Simulation summary

formula	symmetry	system	method	remark	result	measured
HgGa4As4Se	R3m	-	Boltzmann equation in r2SCAN+rVV10	-	off-diagonal share of the lattice thermal conductivity at 300 K from r2SCAN Boltzmann transport 4.07 %; max-to-min anisotropy ratio of the phonon thermal conductivity at 300 K from r²SCAN BTE calculations 5.56; lattice thermal conductivity along the least conductive direction at 300 K (BTE, r2SCAN) 0.93 W/m-K; average phonon linewidth-to-frequency ratio at 300 K from the Boltzmann transport equation with r2SCAN 3.31 %; directionally averaged lattice thermal conductivity κL at 300 K from the r2SCAN phonon BTE 3.77 W/m-K	-
Zr3Te2	I4/mmm	-	r2SCAN, for the best-conducting or the mean polarisation	above a zero of ε1 at 0.79 eV that is too damped to count	lowest plasmon energy for the electric field along the most conductive direction or averaged over directions 17.60 eV	-
Sc2SnO5	Amm2	-	r2SCAN meta-GGA	-	cell volume per atom 13.3 Å³/atom	-
PbNd2Si2Se8	C2/c	-	r2SCAN+rVV10	-	rigidity modulus 12 GPa; Young's modulus 34 GPa	-
TiGaAl2	P4/mmm	-	r2SCAN meta-GGA	-	cell volume per atom 15.3 Å³/atom	-
NaAuSn	Pnma	-	r2SCAN meta-GGA	-	bulk modulus 51 GPa	-
ordered ZnSe0.75S0.25	Pmn21	-	r2SCAN+rVV10	-	rigidity modulus 30 GPa; Young's modulus 80 GPa	-
(0 1 1) Ti5P3 surface	Pnma	-	r2SCAN meta-GGA	-	surface formation energy 1.62 J/m2	-
ordered Ga0.5Al1.5O3	P-1	-	HSE06 hybrid DFT	without LO-TO splitting	ω_max(Γ) 825 cm^-1	-
Tl3F5	Pnma	-	r2SCAN0	-	computed min. direct gap 4.93 eV; theoretical density 7.84 g/cc; E_hull (compound itself excluded from the hull) 6 meV per atom	-
tetradymite-type Bi2Te2Se	R-3m	-	strained cells' levels (r2SCAN, without spin-orbit coupling)	-	DP constant for holes 4.5 eV	-
ordered TiSb0.5P0.5	P63/mmc	-	r2SCAN meta-GGA	-	rigidity modulus 77 GPa; Young's modulus 190 GPa	-
In2SnTe	I-42d	start: HSE06	G0W0 from HSE06	-	minimum direct energy gap Eg from HSE06-based G₀W₀ 0.35 eV; difference between the lowest direct and fundamental band gaps (E_dir − Eg) from G₀W₀ on top of HSE06 0.00 eV	-
Zr4In2N	I41/amd	-	GGA-PBEsol	-	ρλ product 44.2 10⁻¹⁶ Ω m²; ρλ along the best axis 37.6 10⁻¹⁶ Ω m²; ρ × λ (worst-case axis) 48.5 10⁻¹⁶ Ω m²; degree of current spin polarization (negative when minority-spin dominated) 0.00 %	-
BaCu2GeS4	P3121	-	HSE06 hybrid DFT	-	total magnetic moment per atom 0.00 μB/atom	-
SrCaMgAs2	Cmc21	-	Boltzmann equation in r2SCAN+rVV10	-	off-diagonal share of the lattice thermal conductivity at 300 K from r2SCAN Boltzmann transport 4.73 %; max-to-min anisotropy ratio of the phonon thermal conductivity at 300 K from r²SCAN BTE calculations 1.60; lattice thermal conductivity along the least conductive direction at 300 K (BTE, r2SCAN) 2.26 W/m-K; average phonon linewidth-to-frequency ratio at 300 K from the Boltzmann transport equation with r2SCAN 1.42 %; direction-averaged lattice thermal conductivity κL at 300 K from dispersion-corrected r2SCAN 2.84 W/m-K	-
(1 0 0) Mg2TaN3 surface	Cmc21	-	r2SCAN meta-GGA	-	ionisation energy 4.90 eV	-
orthorhombic lanthanum lutetium oxide	-	-	r2SCAN meta-GGA	-	cell volume per atom 14.7 Å³/atom	-
Pr4GaSe3	Pm-3m	-	r2SCAN meta-GGA	-	λ × mean-squared phonon energy from r2SCAN (SOC correction included, if any) 42 meV²; ω_log 13.6 meV	-
(1 2 1) Sc3Cu4Si4 surface	Immm	-	GGA-PBEsol	-	surface formation energy 1.64 J/m2	-
triclinic copper tungstate	-	-	r2SCAN meta-GGA	-	bulk modulus 117 GPa	bulk modulus = 139 GPa (triclinic cuproscheelite, high-pressure powder x-ray diffraction)
Zn2Fe3CrO8	R-3m	-	HSE06, on the structure from r2SCAN+U	-	clamped-ion dielectric permittivity ε(∞) 4.65	-
BiGeTe3	R3m	-	Eliashberg theory (on r2SCAN's linear response, with PBEsol's spin-orbit correction)	-	Sommerfeld coefficient γ (r2SCAN, SOC-corrected where applicable) 12.93 mJ/(mol K²); anisotropic Eliashberg Tc with the r2SCAN functional (incl. SOC correction, if any) 2.5 K; electron-phonon coupling constant λ 0.80; isotropic Eliashberg Tc 2.4 K; relative spread of the superconducting gap over the Fermi surface (r2SCAN, with any SOC correction) 36 %; defect-free London length λL calculated with r2SCAN, including the spin-orbit correction if any 83 nm	-
Y4ZnGa3	Imm2	-	r2SCAN, from the Fermi surface	-	average plasma frequency 2.75 eV	-